DFT results

DFT (r2SCAN) predicts that a (021)-oriented orthorhombic Zr3Ru2OsB3 surface (#38) has a surface energy of 2.9 J/m2. a Pourbaix diagram (r²SCAN, with tabulated energies of ions and oxides) predicts that tetragonal calcium tetrafluoroborate (#119) (pH: 7) has a driving force to decompose in water at pH 7 and 1.23 V of 0.46 eV per atom, a share of its atoms other than O and H that dissolve or leave as gas at pH 7 and 1.23 V of 100 % and a volume of the solids with oxygen that it turns into at pH 7 and 1.23 V, over its own of 0.0. r²SCAN+rVV10 gives Li4Ca3Si2N6 (C2/m) a volume of 11 Å³/atom. DFT (r2SCAN) gives the (331) surface of Co2CrGe (Fm-3m) a surface energy of 2.4 J/m2. DFT (r2SCAN) predicts that MnPd6Pb (R-3m) has a net magnetic moment of 0.6 μB/atom. r²SCAN+rVV10 gives a (100)-oriented monoclinic NiIrGe2 surface (#4) (no spin) a work function of 4.7 eV. DFT (r2SCAN) predicts that MgBeSnSiN4 (Pc) has a net magnetic moment of 0.0 μB/atom. r²SCANh gives Cu4Mg8Al3SiSe16 (P1) a theoretical band gap of 1.8 eV. DFT (r2SCAN) gives a (101)-oriented tetragonal Zr2Ir surface (#140) a work function of 3.8 eV. DFT (r2SCAN) gives NaV2O5 (Pmmn) a largest atomic moment of 0.36 μB and a magnetisation of 0.00 T. DFT (r2SCAN) predicts that rhombohedral RbSmS2 (#166) has a density of 4.34 g/cm³ and an energy above competing phases of -183 meV/atom. G0W0@r²SCAN gives orthorhombic CsRbC2O4 (#62) a theoretical excess of the least direct gap over the band gap by G0W0, before the exciton of 0.04 eV. DFT (r2SCAN) predicts that hexagonal MnCoAs2 (#187) has a formation energy of -0.3 eV/atom. DFT (r2SCAN) gives a (001)-oriented orthorhombic Sc2Hf2ZrSi3 surface (#63) a surface energy of 1.7 J/m2. DFT (r2SCAN) gives a (111)-oriented monoclinic YSc7O12 surface (#15) an adsorption energy of whole H2 in r2SCAN of -0.14 eV. DFT-PBEsol gives Ra4Sb3 (I-43d) a shear modulus of 13 GPa and a Young's modulus of 33 GPa.